DFT results

Q: What does DFT-HSE06 give for TiO2-II [Pbcn, orthorhombic]?
A: The cell volume per atom is 10.1 Å³ per atom.
Experimentally, TiO2 (P42/mnm) has a volume of 10.41 Å³/atom (diffraction).

Q: What does DFT-r2SCAN give for Mn3Co4Ge [I4/mmm]?
A: The cell volume per atom is 11.5 Å³ per atom.

Task: estimate the rev-vdW-DF2 result for orthorhombic Zn2PN3 [Cmc21, orthorhombic].
Answer: cell volume per atom 10.6 Å³ per atom

Q: What does DFT-r2SCAN give for Fe8Al3 [R-3m]?
A: The cell volume per atom is 12.2 Å³ per atom.

Q: What does r2SCAN+U+rVV10 give for orthorhombic Li2Mn2Si2O7 [Ama2, orthorhombic]?
A: The cell volume per atom is 10.8 Å³ per atom.

Task: estimate the r2SCAN+rVV10 result for CaGa2P2 [P63/mmc].
Answer: cell volume per atom 20.7 Å³ per atom

Q: What does r2SCAN+rVV10 give for BaSr(O2)2 [C2/m]?
A: The cell volume per atom is 15.2 Å³ per atom.

Task: estimate the r2SCAN+rVV10 result for InSbSe4 [P2/m].
Answer: cell volume per atom 26.0 Å³ per atom

Q: What does DFT-r2SCAN give for cubic intermetallic ZrCo4Al [F-43m, cubic]?
A: The cell volume per atom is 13.0 Å³ per atom.

Q: What does DFT-r2SCAN give for monoclinic ordered Cs0.5Li1.5Te [C2/m, monoclinic]?
A: The cell volume per atom is 30.6 Å³ per atom.

Task: estimate the r2SCAN+rVV10 result for Tl2ZnSnTe4 [I-42m].
Answer: cell volume per atom 31.6 Å³ per atom

Task: estimate the DFT-r2SCAN result for orthorhombic intermetallic Er2Ir3Sn5 [Cmc21, orthorhombic].
Answer: cell volume per atom 20.9 Å³ per atom

Task: estimate the r2SCAN+U result for LiMn2P3O10 [P21/m].
Answer: cell volume per atom 11.5 Å³ per atom

Q: What does r2SCAN+U+rVV10 give for monoclinic rubidium molybdenum bromide (RbMo3Br7) [Cc, monoclinic]?
A: The cell volume per atom is 31.0 Å³ per atom.

Q: What does DFT-HSE06 give for monoclinic lanthanum scandium telluride (LaSc3Te6) [P21/m, monoclinic]?
A: The cell volume per atom is 30.1 Å³ per atom.

Task: estimate the DFT-r2SCAN result for tetragonal copper rhodium tin sulfide (CuRhSnS4) [P4122, tetragonal].
Answer: cell volume per atom 18.7 Å³ per atom

Q: What does r2SCAN+rVV10 give for tetragonal In2GeS [I-42d, tetragonal]?
A: The cell volume per atom is 27.4 Å³ per atom.

Q: What does r2SCAN0 give for orthorhombic Ca2GeO4 [Cmcm, orthorhombic]?
A: The cell volume per atom is 13.8 Å³ per atom.
When Ca2GeO4 (Pnma) is measured, the volume is 14.46 Å³/atom (295 K, diffraction).

Task: estimate the DFT-r2SCAN result for Mn12Ge5 [R32].
Answer: cell volume per atom 14.7 Å³ per atom

Task: estimate the DFT-HSE06 result for tetragonal Hg2PbSiP4 [I-4, tetragonal].
Answer: cell volume per atom 23.8 Å³ per atom

Task: estimate the r2SCAN+rVV10 result for monoclinic rubidium bismuth oxide (RbBiO2) [C2/c, monoclinic].
Answer: cell volume per atom 20.5 Å³ per atom

Q: What does r2SCAN+rVV10 give for tetragonal neodymium nickel silicide (NdNi2Si2) [I4/mmm, tetragonal]?
A: The cell volume per atom is 15.5 Å³ per atom.
In the lab, it shows a volume of 15.58 Å³/atom (diffraction).

Q: What does DFT-r2SCAN give for rhombohedral intermetallic Li2Ca2Cu15 [R-3m, rhombohedral]?
A: The cell volume per atom is 13.7 Å³ per atom.

Q: What does DFT-r2SCAN give for monoclinic Li2ZnSiS4 [Pc, monoclinic]?
A: The cell volume per atom is 19.4 Å³ per atom.

Q: What does DFT-r2SCAN give for tetragonal Sc3As2Te [I4/mmm, tetragonal]?
A: The cell volume per atom is 22.1 Å³ per atom.

Q: What does DFT-HSE06 give for tetragonal BaCdPF [P4/nmm, tetragonal]?
A: The cell volume per atom is 22.6 Å³ per atom.

Task: estimate the DFT-r2SCAN result for AgAlSiTe4 [I-4].
Answer: cell volume per atom 31.1 Å³ per atom

Task: estimate the optB86b-vdW result for rhombohedral TiSb2H [R3m, rhombohedral].
Answer: cell volume per atom 18.7 Å³ per atom

Q: What does r2SCAN+rVV10 give for thortveitite-type In2Ge2O7 [C2/m, monoclinic]?
A: The cell volume per atom is 12.9 Å³ per atom.
Measurements on it find a volume of 12.54 Å³/atom (diffraction).

Q: What does DFT-r2SCAN give for monoclinic NaInSi2O6 [C2/c, monoclinic]?
A: The cell volume per atom is 11.7 Å³ per atom.
As measured, it has a volume of 11.59 Å³/atom (diffraction).

Task: estimate the r2SCAN+rVV10 result for NiAs-type TiSb [P63/mmc, hexagonal].
Answer: cell volume per atom 21.8 Å³ per atom
In the lab, it shows a volume of 22.91 Å³/atom (diffraction).

Task: estimate the rev-vdW-DF2 result for triclinic Bi2O2(C4O4) [P-1, triclinic] (no spin).
Answer: cell volume per atom 13.1 Å³ per atom